Computed values

Formula & Space group & System & experimental value & Theory & Remark & Result \\
\hline
F3H5Mg2Zn2 & Cm, #8 & - & - & r2SCANh & doubtful: it includes the strain energy of another functional's geometry & energy relative to the composition-weighted average of MgZnF4 and MgZnH4 in their P-421m forms 1.719 meV per atom \\
alpha-C2La(0 0 1) surface & - & slab thickness = 16.3 Å & - & r²SCAN & - & DOS within ~0.2 eV of EF 0.370 states/eV per atom \\
cubic CsF3Pb & - & - & - & HSE06@PBE & - & theoretical band gap 3.8 eV \\
B12CGe2 & Cm, #8 & - & - & GGA-PBE & doubtful: it includes the strain energy of another functional's geometry & energy relative to the composition-weighted average of B4C and B4Ge in their Cm forms -6.640 meV per atom \\
CaCdSi2O6 & C2/c & neutral Cd vacancy, 40-atom cell & - & GGA-PBEsol & - & net μ_spin per cell 2 μ_B; largest on-site spin moment 0.154 μ_B \\
NaCl-type AlAs & - & - & AlAs (F-43m): longitudinal speed of sound = 5.7 km/s (approximate, derived from GaAs/AlAs superlattice line frequencies with elastic model, along growth axis, Raman folded acoustic phonons); AlAs (cubic, F-43m): Debye temperature = 417 K (300 K) & PET-OMat-S (machine-learned potential) & - & vL (polycrystal) 5.273 km/s; S-wave velocity of the polycrystalline material 2.942 km/s; Debye temperature ΘD from the average sound velocity 367.4 K \\
dolomite C2CaMgO6 & R-3, #148 & neutral Mg vacancy (VMg), 40-site supercell, all Δμ = 0 relative to the elemental phases & - & DFT-LDA & doubtful: it includes the strain energy of another functional's geometry & E_f 9.9 eV \\
W-Al-Bi compound WAlBi & I4mm, #107 & neutral W vacancy (VW), calculated in a cell of 27 atoms & - & GGA-PBE & - & DOS within ~0.4 eV of EF 0.368 states/eV per atom \\
Mn-Fe-Ni compound MnFe2Ni3 & P2/m, #10 & (0 0 1) face, slab thickness = 6.1 Å & - & GGA-PBEsol & - & E_vac − EF 5.0 eV \\
hexagonal close-packed Ti & - & - & density = 4540 kg/m³ (at STP) & GGA-PBE & - & theoretical density 4.596 g cm⁻³; mean nearest-neighbour (NN) spacing 2.873 Å; average nearest-neighbor distance around Ti (CN = 12) 2.903 Å \\
Li5Al4 & C2/m & Zn substituting for Al (next to 3 Al and 11 Li), 1 in 32 & - & PET-MAD-S 1.6 (machine-learned potential) & - & ΔE_sub -0.2 eV \\
hcp Ni & P63/mmc, #194 & - & Ni (Fm-3m): volume = 10.94 Å³/atom (diffraction) & EAM (force field) & - & volume 11 Å³/atom \\
Hf4CN3 & Pm-3m & S substituting for N, 1 in 12 & - & GGA-PBE & - & lattice constant a 4.607 Å; mean distance between the dopant and its 6 nearest neighbours 2.457 Å; relative change in mean atomic volume 2.923 % \\
bismuth selenide Bi2Se3 & Pnma, #62 & (1 0 0) face, slab thickness = 11.7 Å & - & GGA-PBE & - & γ_surf 0.1 J/m² \\
GeSb2Te4 & R-3m, #166 & neutral Te interstitial (Te(i)), calculated in a cell of 28 atoms & - & r²SCAN & - & DOS within ~0.4 eV of EF 0.436 states/eV per atom \\
Ru-Rh-Co compound RuRhCo2 & P4/mmm, #123 & (1 1 0) face, slab thickness = 3.7 Å & - & GGA-PBE & - & magnetic moment per atom 1.0 Bohr magnetons per atom \\
Fe-Ni-Li-Al compound FeNi2LiAl2 & Pm, #6 & - & - & MACE-MPA-0 (machine-learned potential) & - & ΔHf -0.3 eV atom⁻¹ \\
barium aluminum silicide Ba3Al2Si2 & Immm, #71 & (1 0 0) face, slab thickness = 10.6 Å & - & GGA-PBEsol & - & theoretical band gap 0.0 eV \\
Se2Te2TiZr & Pm, #6 & Cl dopant on a Se site (ClSe) (next to 2 Ti and 1 Zr), 1 out of 8 & - & PBE+D3(BJ) & - & lattice constant a 6.270 Å; b 3.687 Å; length of lattice vector c 6.387 Å; mean distance between the dopant and its 3 nearest neighbours 2.611 Å; relative change in mean atomic volume 0.308 % \\
lanthanum nickel silicide LaNiSi & I41md, #109 & (1 1 0) face, slab thickness = 7.4 Å & - & PW91 & doubtful: it includes the strain energy of another functional's geometry & γ_surf 1.3 J/m² \\
CMo3P2 & R32, #155 & - & - & GGA-PBEsol & - & lattice constant a 5.404 Å; length of lattice vector c 9.135 Å \\
GeNiRuSi(1 0 0) surface & P21, #4 & slab thickness = 4.7 Å & - & PET-OMat-S (machine-learned potential) & - & γ_surf 1.4 J/m² \\
C6GePbSi6Sn2 & Pm, #6 & - & - & GGA-PBE & - & volume 16 Å³/atom \\
LiAsSe2 & C2/m & - & - & PBE+D4 & doubtful: it includes the strain energy of another functional's geometry & ΔHf -0.5 eV atom⁻¹ \\